Calculations on Nb2Mo2Ge3Si5 [Amm2] with r²SCAN yield a volume of 15 Å³ per atom. Calculations on Hf2CoNi2Si4 [Imm2] (at 2.5 GPa) with GGA-PBE yield a volume of 15 Å³ per atom. Calculations on rhombohedral lithium tantalum niobium oxide (Li₂TaNbO₆) [R3] (R3-ordered, unlike-pair fraction 40%) with MACE-MPA-0 (machine-learned potential) yield a volume of 12 Å³ per atom. Calculations on rhombohedral tantalum tungsten carbide (Ta₄WC₅) [R3̄m] (under biaxial strain of -1.5% in the (0001) plane) with r²SCAN yield a volume of 11 Å³ per atom. With WC, we obtain for cubic cesium iron fluoride (Cs₃FeF₆) [Fm3̄m] a volume of 21 Å³ per atom. Calculations on tetragonal barium cadmium bismuth fluoride (BaCdBiF) [P4/nmm] (under uniaxial strain of +2% in the [001] direction) with GGA-PBE yield a volume of 28 Å³ per atom. Calculations on zinc-blende GaSb [F-43m] with revPBE+D3(BJ) yield a volume of 28 Å³ per atom. With GGA-PBEsol, we obtain for monoclinic Pt-Cu compound PtCu₃ [C2/m] (under biaxial strain of -2.25% in the (100) plane) a volume of 12 Å³ per atom. Calculations on monoclinic InGa₂N₂As [Cm] with GGA-PBEsol yield a volume of 16 Å³ per atom. With GGA-PBEsol, we obtain for orthorhombic TiGeO₄ [Cmmm] (5 GPa) a volume of 10 Å³ per atom. Calculations on orthorhombic hafnium niobium oxide (HfNb₃O₈) [Pmmm] (under biaxial strain of -0.8% in the (001) plane) with MACE-MPA-0 (machine-learned potential) yield a volume of 12 Å³ per atom. Calculations on rhombohedral thallium sodium fluoride (TlNaF₂) [R3̄m] with GGA-PBEsol yield a volume of 16 Å³ per atom. As measured, CuInO2 (R-3m) has a volume of 13.60 Å³/atom (diffraction). Calculations on 3R-CuInO₂ with PET-OMAD-S (machine-learned potential) yield a volume of 14 Å³ per atom. With rigid-ion Morse (force field), we obtain for rhombohedral barium aluminum zirconium oxide (BaAl₂ZrO₆) [R32] (8 GPa) a volume of 10 Å³ per atom. Calculations on orthorhombic indium gallium aluminum antimonide (In₂GaAlSb₄) [Fmm2] (under biaxial strain of -1.5% in the (001) plane) with GGA-PBE yield a volume of 33 Å³ per atom. With GGA-PBEsol, we obtain for orthorhombic Ag₂FBr [Amm2] (4 GPa) a volume of 17 Å³ per atom. Calculations on orthorhombic In₃AsSb₂ [Imm2] with PET-OMAD-S (machine-learned potential) yield a volume of 32 Å³ per atom. In the lab, unstrained InGaO3 (P63/mmc) shows a volume of 11.42 Å³/atom (diffraction). With r²SCAN, we obtain for rhombohedral indium gallium oxide (InGaO₃) [R3c] (under biaxial strain of +1.6% in the (0001) plane) a volume of 11 Å³ per atom. Measurements on PbS (Fm-3m) find a volume of 25.98 Å³/atom (200 K, diffraction). With r²SCAN, we obtain for galena (PbS) [Fm3̄m] a volume of 26 Å³ per atom. With GGA-PBE, we obtain for Ga2NP [P3m1] (P3m1 order with 38% unlike pairs) a volume of 16 Å³ per atom. With SevenNet-0+D3(BJ) (machine-learned potential), we obtain for rhombohedral indium gallium aluminum oxide (In₂GaAlO₆) [R3] (under biaxial strain of +1.5% in the (101̄0) plane) a volume of 11 Å³ per atom. Calculations on trigonal Cr₃RuCN₃ [P3m1] with r2SCAN+rVV10 yield a volume of 8 Å³ per atom. Calculations on rhombohedral magnesium cadmium copper oxide (Mg₂CdCu₃O₆) [R32] with GGA-PBEsol yield a volume of 11 Å³ per atom. Measurements on Fe (Im-3m) find a volume of 11.78 Å³/atom (298 K, diffraction). With PET-OMat-S (machine-learned potential), we obtain for tetragonal Fe [I4/mmm] (remark: doubtful) a volume of 10 Å³ per atom. In experiments on unstrained NiGe (Pnma), the volume is 13.40 Å³/atom (diffraction). Calculations on orthorhombic NiGe [Pnma] (-2.4% biaxial strain in the (100) plane) with GGA-PBEsol yield a volume of 13 Å³ per atom. Calculations on rhombohedral ordered AlP₀.₅Sb₀.₅ [R3m] (under biaxial strain of -1.6% in the (0001) plane) with GGA-PBEsol yield a volume of 24 Å³ per atom. With optB88-vdW, we obtain for monoclinic Pt₂SSeTe₂ [Pm] (under biaxial strain of -1% in the (001) plane) a volume of 23 Å³ per atom. With PET-OMAD-S (machine-learned potential), we obtain for hexagonal LuZn₃PAs₂ [P6̄m2] (under uniaxial strain of -1% in the [0001] direction) a volume of 24 Å³ per atom. With GGA-PBE, we obtain for orthorhombic GeTeO₄ [Cmmm] (20 GPa) a volume of 11 Å³ per atom. With PET-MAD-S 1.6 (machine-learned potential), we obtain for CsCl-type CsBr a volume of 40 Å³ per atom. In experiments on unstrained NiAl (Pm-3m), the volume is 11.96 Å³/atom (diffraction). Calculations on B2 NiAl (under biaxial strain of +0.8% in the (111) plane) with EAM (force field) yield a volume of 11 Å³ per atom. Calculations on MgCd2O3 [Cmc21] with GGA-PBE yield a volume of 14 Å³ per atom.